Simulation summary

compound  symmetry  lab value  method  volume [Å³ per atom]
CdPdF$_6$  R$\bar{3}$  volume = 13.40 Å³/atom (diffraction)  DFT-LDA  12.5